DFT results

Compound  Symmetry  Case  expt.  Functional  Remark  Result
Si3C5  -  sheet, -0.8% biaxial strain in its plane  -  PBE  doubtful  conduction band minimum below the vacuum level 4.21 eV
AuPt  P4/mmm, No. 123  -  -  PBE  -  unit-cell edge length a 2.841 Å; lattice constant c 4.140 Å; ρ 19.48 g/cc; mean nearest-neighbour distance 2.841 Å
AlInPSb  P3m1, No. 156  -1.6% biaxial strain parallel to (10-10)  -  r²SCAN  -  N(E) within ~0.2 eV of E_F 0.024 states/eV per atom; elastic strain energy 5.362 meV/atom; mean in-plane stress σ_∥ (positive = tensile) -2.000 GPa
NaYSeTe  R3m  -  -  PBE  -  average volume per atom 28.9 Å3/atom
Cd5S4Te  R3m, No. 160  -  -  PBEsol  -  average volume per atom 26.5 Å3/atom
TiTaCo2Al8  Imm2  +3% biaxial strain in the (001) plane, other dimensions held  -  PBEsol  -  mean nearest-neighbour distance 2.612 Å; d_min(Ti–first shell) 2.680 Å; longest Ti bond length in the first coordination shell 3.140 Å
Ag2GeZn  Fm-3m, No. 225  -  -  SCAN  -  average volume per atom 16.7 Å3/atom
IScTe  -  isolated sheet  -  PBEsol  doubtful  conduction band minimum below the vacuum level 4.53 eV
Mo2NbW  P2/m, No. 10  +1% biaxial strain parallel to (001)  -  WC  -  computed band gap 0.00 eV
zinc-blende ZnTe  -  +2.4% biaxial strain parallel to (001)  unstrained ZnTe (F-43m): volume 28.08 Å³/atom (diffraction)  revPBE+D3(BJ)  -  average volume per atom 28.0 Å3/atom
Co4FeNi  P3m1, No. 156  -  -  optB88-vdW  -  E_form 0.01 eV/atom
C3Hf2Zr  I4/mmm, No. 139  -  -  rSCAN  -  computed band gap 0.00 eV